DFT results

AlBN2 [No. 115]
functional: GW (G0W0@PBE)
calculated smallest direct gap: 4.518 eV

boron arsenate [No. 82], on the lattice of BPO4
functional: PBEsol
calculated smallest direct gap: 4.806 eV

hexagonal Na3Sb [P63/mmc], -2% biaxial strain in the (0001) plane
functional: GW (G0W0@PBE)
calculated smallest direct gap: 0.988 eV
measured: Na3Sb (hexagonal, Na3As type, P63/mmc): band gap 1.1 eV (n-type)

zincblende boron arsenide, +3% biaxial strain in the (001) plane, other dimensions held
functional: HSE06+D3(BJ)
calculated smallest direct gap: 3.742 eV
measured: unstrained BAs (F-43m): smallest direct gap 4.12 eV (298 K, ellipsometry)

antifluorite Mg2Ge [Fm-3m], at 1.5 GPa
functional: PBE
remark: doubtful: the gap is so narrow that the bands may be crossed or inverted
calculated smallest direct gap: 1.120 eV
measured: Mg2Ge (fluorite, Fm-3m) at ambient pressure: smallest direct gap 1.6 eV (Γ15 to Γ1 transition, from optical spectra)

sodium azide [No. 166], started as R-3m
functional: WC
calculated smallest direct gap: 4.493 eV

Ga2AlN3 [P3m1]
functional: HSE06+D3(BJ)
calculated smallest direct gap: 3.656 eV
measured: Ga2AlN3 (alloy, P63mc): band gap 4.09 eV (film, photoluminescence peak)

SnSi3 [P-4m2], +1.5% biaxial strain in the (001) plane, other dimensions held
functional: HSE06
calculated smallest direct gap: 1.083 eV

LiZnPS4 [I-4], at 1.5 GPa
functional: HSE06
calculated smallest direct gap: 4.167 eV

Cd2P2Sr [No. 164]
functional: HSE06@PBE
calculated smallest direct gap: 1.573 eV
measured: band gap 1.29 eV (a direct gap, at 298 K, by photoluminescence, on a powder)

lonsdaleite silicon, -1.5% biaxial strain in the (10-10) plane
functional: rSCAN
calculated smallest direct gap: 1.014 eV
measured: unstrained Si (Fd-3m): smallest direct gap 3.3 eV (298 K)

ilmenite-type magnesium metastannate [No. 148]
functional: optB88-vdW
calculated smallest direct gap: 2.912 eV

sphalerite (zinc sulfide)
functional: r2SCAN
calculated smallest direct gap: 2.730 eV
measured: band gap 3.6 eV (β, 0 K)

Ca2N2Zn [No. 139]
functional: TPSS
calculated smallest direct gap: 0.967 eV
measured: smallest direct gap 1.9 eV (crystalline Ca2N2Zn, powder)

rocksalt strontium telluride, +2.4% biaxial strain in the (110) plane
functional: WC
calculated smallest direct gap: 2.211 eV
measured: unstrained SrTe (Fm-3m): smallest direct gap 3.6 eV (optical spectroscopy)

N2ScY [No. 156]
functional: GW (G0W0@PBE)
calculated smallest direct gap: 2.825 eV